- U3Si (I4/mcm): DFT (r2SCAN) volume per atom 19 A^3/atom [experiment: volume 19.77 Å³/atom (diffraction)]